Q: What does PBEsol give for Ag2Cu2Zn [R-3m] (in the Pt2Cu2Zn lattice)?
A: The mean density of states in a window of roughly ±0.2 eV centred on EF is 0.267 states/eV per atom.

Task: estimate the rVV10 result for Cu2HfTe3 [P21/m].
Answer: average volume per atom 26.3 Å^3/atom
Experimentally, Cu2HfTe3 (C2/m) has a volume of 24.42 Å³/atom (diffraction).

Q: What does LDA give for SrZrSeO6 [P312]?
A: The electron effective mass is 0.56 m_0.

Q: What does HSE06 give for CdGa4P4S [R3m] (+0.75% biaxial strain in the (10-10) plane)?
A: The cell length c is 48.85 angstrom, the crystallographic density Dx is 4.246 g/cm3, the mean nearest-neighbor separation is 2.375 angstrom, the shortest Ga–neighbor distance in the first coordination shell is 2.310 angstrom, the first-shell Ga bond distance (max.) is 2.392 angstrom and the strain perpendicular to the (10-10) plane is -0.463 %.